Computed values

r²SCAN shifted to the HSE06 gap run on BaMnPF (space group P4/nmm) finished: n∞ = 2.56, ion-clamped dielectric constant = 6.54, real refractive index (589 nm) = 2.98, birefringence Δn at long wavelengths = 0.341, birefringence Δn at 589 nm = 0.657, lowest photon energy with direct absorption coefficient α_dir ≥ 1 μm⁻¹ = 1.92 eV
r²SCAN+rVV10 shifted to the HSE06 gap run on CuFr5O2Se (space group P4/mmm) finished: n∞ = 1.93, ion-clamped dielectric constant = 3.72, real refractive index (589 nm) = 2.03, birefringence Δn at long wavelengths = 0.012, birefringence Δn at 589 nm = 0.024, lowest photon energy with direct absorption coefficient α_dir ≥ 1 μm⁻¹ = 3.03 eV
r²SCAN shifted to the HSE06 gap run on Sb2O5 (space group Cmmm) finished: n∞ = 1.90, ion-clamped dielectric constant = 3.60, real refractive index (589 nm) = 2.03, birefringence Δn at long wavelengths = 0.033, birefringence Δn at 589 nm = 0.073, lowest photon energy with direct absorption coefficient α_dir ≥ 1 μm⁻¹ = 2.16 eV [measured: Sb2O5 (phase not stated): refractive index 2 (mean index)]
r²SCAN shifted to the HSE06 gap run on α-quartz GeO2 (space group P3121) finished: n∞ = 1.68, ion-clamped dielectric constant = 2.82, real refractive index (589 nm) = 1.70, birefringence Δn at long wavelengths = 0.018, birefringence Δn at 589 nm = 0.018, Abbe coefficient = 51 [measured: refractive index 1.735 (quartz), size of the birefringence 0.04 (hexagonal); GeO2 (P42/mnm): electronic permittivity 4.1 (in the basal plane)]
r²SCAN shifted to the HSE06 gap run on Ag3AsO4 (space group P-43n) finished: n∞ = 2.10, ion-clamped dielectric constant = 4.40, real refractive index (589 nm) = 2.15, lowest photon energy with direct absorption coefficient α_dir ≥ 1 μm⁻¹ = 1.39 eV, calculated absorption onset relative to the band gap = 0.14 eV, lowest photon energy with direct absorption coefficient α_dir ≥ 10 μm⁻¹ = 3.69 eV
r²SCAN shifted to the HSE06 gap run on Ce3As2N2 (space group C2/m) finished: n∞ = 4.34, ion-clamped dielectric constant = 18.8, real refractive index (589 nm) = 3.62, birefringence Δn at long wavelengths = 0.624, birefringence Δn at 589 nm = 0.401, lowest photon energy with direct absorption coefficient α_dir ≥ 1 μm⁻¹ = 0.93 eV
r²SCAN shifted to the HSE06 gap run on CuLaCaS3 (space group Pnma) finished: n∞ = 2.58, ion-clamped dielectric constant = 6.64, real refractive index (589 nm) = 2.85, birefringence Δn at long wavelengths = 0.026, birefringence Δn at 589 nm = 0.132, lowest photon energy with direct absorption coefficient α_dir ≥ 1 μm⁻¹ = 2.22 eV
r²SCAN+rVV10 shifted to the HSE06 gap run on C15H10AgN5O4 (space group P21) finished: n∞ = 1.87, ion-clamped dielectric constant = 3.50, real refractive index (589 nm) = 1.95, birefringence Δn at long wavelengths = 0.402, birefringence Δn at 589 nm = 0.467, Abbe coefficient = 14